Task: estimate the r2SCAN result for a neutral Zn vacancy in Y4Au3Zn (Pmm2) (32-atom cell).
Answer: D(E) averaged from about 0.4 eV below to about 0.4 eV above EF 0.758 states/eV per atom

Task: estimate the PBEsol result for the (110) surface of V4W3Cr (P4/mmm) (10.7 Å film).
Answer: surface energy γ 3.14 J m⁻²

Task: estimate the r2SCAN result for HgInPSe (R3m) (remark: doubtful: the gap is so narrow that the bands may be inverted).
Answer: conduction-band effective mass 0.03 m_0

Task: estimate the HSE06 result for a neutral F vacancy (site 2 of 2) in post-perovskite NaZnF3 (Cmcm) (30-atom cell).
Answer: calculated largest energy gap near the Fermi level 4.013 eV, calculated occupied-unoccupied gap 1.156 eV, total spin moment ms of the cell 1 Bohr magnetons and maximum atom-resolved spin moment 0.143 Bohr magnetons

Q: What does rVV10 give for a sheet of HfSbS4 (C2/m) (2 layers)?
A: The calculated bandgap energy is 0.00 eV.

Q: What does r2SCAN50 give for a Mn dopant on a Cd site (MnCd) (site 1 of 3) in ordered Mg0.4Cd0.6Te (Cm) (1-in-9 replacement)?
A: The calculated largest energy gap near the Fermi level is 4.535 eV, the calculated occupied-unoccupied gap is 4.535 eV, the total spin moment ms of the cell is 5 Bohr magnetons and the maximum atom-resolved spin moment is 4.625 Bohr magnetons.
Measurements on Mg0.4Cd0.6Te (alloy, F-43m) find a band gap of 2.35 eV (film, 5 K).

Q: What does r2SCAN+SOC give for a Cd dopant on a Mg site (CdMg) (next to 3 In, 3 Ir, 4 Mg and 1 Ni) in Mg4IrNiIn2 (P-6m2) (1-in-16 replacement) (remark: doubtful: it includes the strain energy of another functional's geometry)?
A: The energy of substitution is 0.26 eV.

Q: What does r2SCAN give for a Fe dopant on a Ru site (FeRu) (4-fold site) in MgRu6As4 (P-6m2) (1-in-18 replacement)?
A: The D(E) averaged from about 0.4 eV below to about 0.4 eV above EF is 0.629 states/eV per atom.

Q: What does HISS give for the (0001) surface of Fe6Ga (R-3m) (d_slab = 11.4 Å) (remark: doubtful: the cells may be in different spin or electronic states, so their differences needn't come from the stated change)?
A: The electron work function is 3.60 eV.

Q: What does HSE06 give for the (100) surface of CoIn5 (I4/mcm) (d_slab = 10.4 Å) (remark: doubtful: it includes the strain energy of another functional's geometry)?
A: The surface energy γ is 0.58 J m⁻².

Q: What does HISS give for the (101) surface of Y5PdCu4 (P4/mmm) (10.1 Å film)?
A: The electron work function is 3.45 eV.

Task: estimate the MS2 result for cubic perovskite KNbO3.
Answer: calculated bandgap energy 1.84 eV

Q: What does PBEsol give for an Au dopant on a Si site (AuSi) in Mg2SiO4 (Cmc2_1) (1-in-10 replacement) (remark: doubtful: the cell isn't fully relaxed)?
A: The total spin moment ms of the cell is 1 Bohr magnetons and the maximum atom-resolved spin moment is 0.379 Bohr magnetons.

Task: estimate the HSE06 result for the (11-20) surface of BaSrIrGa (R3m) (d_slab = 8.7 Å).
Answer: electron work function 2.69 eV

Q: What does EAM (force field) give for Fe2Pt2Cu5Ni (Pm)?
A: The VRH shear modulus G is 42.56 GPa, the modulus of elasticity (Hill average) is 116.4 GPa, the highest Γ-point phonon frequency of the simulation cell is 270.6 cm-1, the alloy formation enthalpy from the R3m parent compounds FePtNi3 and FePtCu3 is 5.921 meV per atom, the Poisson's ratio νH in the Hill approximation is 0.368 and the polycrystalline P-wave velocity is 4.115 km/s.

Task: estimate the BLYP+D3 result for a Ge dopant on an Al site (GeAl) (site 2 of 5) in ordered In0.375Al0.625P0.125As0.875 (Cm) (1-in-15 replacement).
Answer: calculated occupied-unoccupied gap 0.000 eV

Q: What does rVV10 give for a two-dimensional (2D) nanosheet of PtSe4 (P2_1/c) (layer count 1)?
A: The D(E) averaged from about 0.2 eV below to about 0.2 eV above EF is 0.450 states/eV per atom.

Task: estimate the HSE06 result for the neutral Te vacancy (VTe) (site 6 of 6) in BeHg2Te3 (P3m1) (36 atoms per supercell).
Answer: calculated occupied-unoccupied gap 0.455 eV, total spin moment ms of the cell 0.000 Bohr magnetons and maximum atom-resolved spin moment 0.000 Bohr magnetons

Task: estimate the MACE-MPA-0 (machine-learned potential) result for MgNi2Ga (P4/mmm).
Answer: VRH shear modulus G 40.06 GPa, modulus of elasticity (Hill average) 107.0 GPa, C11 126.8 GPa, C12 106.1 GPa, C13 94.67 GPa and C33 134.8 GPa

Task: estimate the r2SCAN+rVV10 result for the (100) surface of Sr2MnO3F (P4/nmm) (d_slab = 3.8 Å) (remark: not the ground state).
Answer: net magnetic moment μ 0.57 μB per atom

Q: What does r2SCAN+rVV10 give for the (10-10) surface of BaLa2Se3 (P-3m1) (d_slab = 11.3 Å)?
A: The electron work function is 3.39 eV.

Task: estimate the HSE06 result for the (110) surface of Sc4Zr5 (I4/mmm) (13.5 Å film).
Answer: D(E) averaged from about 0.2 eV below to about 0.2 eV above EF 0.953 states/eV per atom

Q: What does optB88-vdW give for the (010) surface of Rb2CuTaSe4 (Fddd) (d_slab = 10.4 Å)?
A: The electron affinity (EA) is 3.39 eV.

Task: estimate the PET-MAD-S 1.6 (machine-learned potential) result for ordered Cs0.5K0.5TlSe2 (I422).
Answer: ΔHf -0.82 eV atom⁻¹